Calculated properties

tetragonal Ga3P2Sb in I-4m2 by HSE03 => computed band gap 1.1 eV [measured: Ga3P2Sb (alloy, F-43m): band gap = 1.7 eV (film, spectroscopic ellipsometry)]
orthorhombic Ga3N5Sc2 in Imm2 by rev-vdW-DF2 => computed Eg^dir 2.638 eV
wurtzite InP in P63mc, [11-20], [0001] shear strain component = +3% by DD-PBE0 => computed Eg^dir 1.192 eV [measured: InP (P63mc): band gap = 1.42 eV (nanostructure, 300 K, photoluminescence)]
Na2LiAg3C6 in R32, +2.25% uniaxial strain along [11-20] by TASK => computed band gap 3.1 eV
rhombohedral SSeSr2 in R-3m by PBEsol on HSE06 bands+SOC => electron mobility (directional average, 300 K) 50.41 cm2/V·s, basal-plane electron mobility at 300 K 50.47 cm2/V·s, μn (∥ c, T = 300 K) 50.31 cm2/V·s
tetragonal AgAuPtY in I-4m2, under uniaxial strain of +0.5% in the [001] direction by MS-PBEl => mean atomic volume 19 Å3/atom
monoclinic Cs3LaS6Sc2 in Cm by hybrid DFT (HSE06) (remark: doubtful) => hole effective mass (harmonic mean over directions) 0.739 m₀
tetragonal Co2CsP2 in I4/mmm, uniaxially strained by +1.6% along [001], zero transverse strain by revTPSS => N(E) within ~0.2 eV of EF 0.476 states/eV per atom
β-SeO2 in Pmc21, +0.8% biaxial strain in the (001) plane by HSE06+D3(BJ) => mean atomic volume 14 Å3/atom [measured: unstrained SeO2 (P42/mbc): volume = 14.58 Å³/atom (139 K, diffraction)]
tetragonal CoKO2 in P4/nmm by hybrid DFT (HSE06) (remark: not the ground state) => mean atomic volume 14 Å3/atom [measured: volume = 14.36 Å³/atom (diffraction)]
MgZn3O4 in P-43m by DFT (PBEsol) => computed Eg^dir 1.258 eV [measured: MgZn3O4 (alloy, P63mc): band gap = 3.83 eV (film, optical absorption)]
monoclinic AsLaS2 in Cm by mTASK => hole effective mass (harmonic mean over directions) 2.212 m₀
tetragonal Hf2La2O5Se2 in I4/mmm by DFT (PBEsol) => electron band mass 0.58 m₀
trigonal Au4Bi3Ge4Sb in P3m1 by DFT (PBEsol) => computed band gap 0.0 eV
orthorhombic H5KMgNa2 in Immm by AM05 => electron band mass 0.51 m₀
Mg2CdZnSe2S2 in Amm2 by DFT (PBEsol) => static dielectric constant κ 8
CaSnO2 in Pmmn by hybrid DFT (HSE06) => mean atomic volume 19 Å3/atom
tetragonal K2O4Te in I-42m by r2SCAN+D3(BJ)-ATM => mean atomic volume 26 Å3/atom [measured: K2O4Te (Pnma): volume = 18.52 Å³/atom (diffraction)]
hexagonal BaNiO3 in P63mc, under uniaxial strain of +1.5% in the [11-20] direction by DFT (r2SCAN) (remark: doubtful) => softest optical mode frequency at q = 0 (negative if unstable) 29.70 1/cm, average ε∞ 5.522, long-wavelength index of refraction (isotropic average) 2.350
rhombohedral Al2N5Sc2Y in R3m, (0001) in-plane biaxial strain of +1.5% by DFT (PBEsol) => softest optical mode frequency at q = 0 (negative if unstable) 111.0 1/cm
cubic RhZn7 in Fm-3m by DFT (r2SCAN) => theoretical density 8.488 g cm⁻³, average nearest-neighbor distance 2.686 angstrom, lattice constant a 7.598 angstrom, Zn-site bond length averaged over the 12 nearest neighbours 2.686 angstrom
cubic IrSiTa in F-43m by hybrid DFT (HSE06) => electron band mass 0.27 m₀
orthorhombic NbSbTi2 in Ama2 by hybrid DFT (HSE06) (remark: doubtful: it includes the strain energy of another functional's geometry) => formation energy from the elements -0.4 eV/atom
Ga3SbN2 in Cmc21 by DFT (r2SCAN) (remark: without LO-TO splitting) => highest-frequency Γ mode without LO–TO splitting 581 1/cm